Simulation summary

With r2SCAN+DMFT at 600 K with no U on the anions, we obtain for rhombohedral LaNiO3 (double counting: following, bands: r2scan, kelvin: 600, wavelength: 5000) a band gap in the paramagnetic state (DMFT optics) of 0.0 eV, a DMFT reflectance at 5000 nm of 88 % and a share of incident solar energy absorbed by a flat surface in DMFT of 65 %. Experiment gives LaNiO3 (R-3c) a band gap of 0 eV (a metal, no gap).